DFT results

Crystal & Symmetry & System & expt. & Functional & Remark & Result \\
\hline
Ir$_{5}$ZnAl$_{4}$ & P4/mmm & - & - & DFT-r2SCAN & - & electrical resistivity at 300 K 2.6 μΩ·cm \\
Ni$_{3}$Ag & C2/m & - & - & optB88-vdW & - & average DOS within approximately ±0.4 eV of the Fermi level 1.343 states/eV per atom; spin polarization near E$_{F}$ -58.88 %; largest atomic spin magnetic moment 0.655 μ_B \\
PdIn$_{2}$ & P4/mmm & - & - & r²SCAN-L & - & V/N 21.8 Å^3/atom \\
ScCo$_{2}$CSi & Fmm2 & - & - & MACE-MPA-0 (machine-learned potential) & - & frequency of the highest optical mode at Γ in the computed cell 475.4 1/cm \\
Rb$_{2}$Cs$_{2}$ThO$_{4}$ & C2/m & - & - & DFT-PBEsol & - & bulk modulus B 16 GPa \\
Ti$_{3}$Co$_{2}$Ga$_{3}$ & P$\bar{6}$2m & - & - & PBEsol+DMFT & - & largest persistent d-electron local moment in the paramagnet 0.142 μ_B; max. d-shell μ$_{inst}$ 1.613 μ_B; mass enhancement m*/m 1.252 \\
Zr$_{3}$Ti$_{3}$AgIn & R3 & - & - & DFT-HSE06 & - & bulk modulus B 108 GPa \\
zinc blende ZnSe & F$\bar{4}$3m & uniaxial strain ∥ [001]: -3% & unstrained ZnSe (zincblende, F-43m): highest zone-centre phonon 207 cm⁻¹ (Raman scattering) & SOGGA & without LO-TO splitting & top zone-centre optical mode 215 1/cm \\